DFT results

According to r2SCAN+U, orthorhombic iron titanium tantalum oxide FeTi$_3$TaO$_{10}$ in Imma, orthorhombic has a magnetic moment of 0.00 μB/atom.
According to DFT (r2SCAN), triclinic Bi$_2$O$_3$ (bismuth(III) oxide) in P1, triclinic has a shear modulus μ of 32 GPa and a modulus of elasticity in tension of 76 GPa. When Bi2O3 (β (tetragonal)) is measured, the Young's modulus is 90 GPa (490 nm film on fused quartz, (021) oriented, nanoindentation).
At the DFT (r2SCAN) level, Re3MnIr4 in Pmma shows a mean E$_{vac}$ for a set of vacancies of 2.51 eV.
According to HSEsol, Mg3Be8SnTe12 in P1 has a calculated SOC-corrected band gap of 0.99 eV, a calculated density of 4.87 g/cm3 and a ΔE vs. competing phases of 91 meV/atom.
According to hybrid DFT (HSE06), rhombohedral Ca$_3$LiSbO$_6$ in R-3c, rhombohedral has a calculated band-gap energy of 5.48 eV.
At the DFT (r2SCAN) level, NiPd5 in Cmmm shows a ΔE$_f$ of 0.00 eV/atom.
According to DFT (PBEsol), omega-phase titanium has a volume of 16.5 Å³ per atom. In experiments on Ti (P63/mmc), the volume is 17.64 Å³/atom (diffraction).
According to r2SCAN+rVV10, SrGe3 in R-3m has a volume of 24.6 Å³ per atom.